Calculated properties

Fe5Rh4Co (space group P4/m); PBE; atomic volume 13 Å3/atom
vacancy-ordered double perovskite Cs2SnI6; LDA; atomic volume 40 Å3/atom; vs measured: volume 43.67 Å³/atom (293 K, diffraction)
In3GaSbAs3 (space group Pmm2); r2SCAN; atomic volume 29 Å3/atom
KCdMn2F7 (space group Imma); PBE+U; atomic volume 15 Å3/atom
Rb2PbO3 (space group Cmcm), -0.8% [100] uniaxial strain; PBEsol; atomic volume 20 Å3/atom; vs measured: unstrained Rb2PbO3 (Cmc21): volume 20.34 Å³/atom (diffraction)
SnHfSi2O8 (space group Pmmm); PBE; atomic volume 11 Å3/atom
In3SbAs2 (space group P3m1); SevenNet-0 (machine-learned potential); atomic volume 32 Å3/atom
Zn6WO8 (space group Fm-3m), pressurized to 2 GPa; r2SCAN+rVV10; atomic volume 11 Å3/atom
ZrNb5C6 (space group R32), pressurized to 3 GPa; r2SCAN; atomic volume 12 Å3/atom
AgCu2AuSn2 (space group I4mm); PBEsol; atomic volume 18 Å3/atom
HfSSe (space group C2/m); PBE+D3(BJ); atomic volume 23 Å3/atom
HfZrO3Te (space group Pmm2); PBEsol; atomic volume 18 Å3/atom
B2NSb (space group Cm); r2SCAN; atomic volume 13 Å3/atom
Ba2ZrTiO6 (space group P4mm), -1.5% isotropic strain within the (001) plane; PET-MAD-S 1.6 (machine-learned potential); atomic volume 14 Å3/atom
In2GaAlO6 (space group R3), +0.5% isotropic strain within the (11-20) plane; PBEsol; atomic volume 11 Å3/atom
IrCoSi2 (space group Pmn2_1); PBE; atomic volume 13 Å3/atom
RbNiF3 (space group Pm-3m); PET-OMat-S (machine-learned potential); atomic volume 14 Å3/atom; vs measured: RbNiF3 (P63/mmc): volume 14.10 Å³/atom (diffraction)
Ta2O5 (space group Cmmm); PET-OMat-S+D3(BJ) (machine-learned potential); atomic volume 14 Å3/atom; vs measured: Ta2O5 (Pmmm): volume 12.73 Å³/atom (diffraction)
Mo3Co2Ni (space group Cmmm); PET-OMat-S (machine-learned potential); atomic volume 13 Å3/atom
CaY (space group Pm-3m); r2SCAN; atomic volume 36 Å3/atom
tetragonal PdS; PBEsol; atomic volume 17 Å3/atom; vs measured: volume 17.08 Å³/atom (diffraction)
Mn3Co (space group P4/mmm), +1% isotropic strain within the (001) plane; PBE (remark: doubtful); atomic volume 12 Å3/atom
ZrMoN2 (space group P-6m2), +1% biaxial strain in the (0001) plane; PET-OMAD-S (machine-learned potential); atomic volume 11 Å3/atom
Ru5Rh (space group P-3m1), +1.2% isotropic strain within the (0001) plane; PBE; atomic volume 14 Å3/atom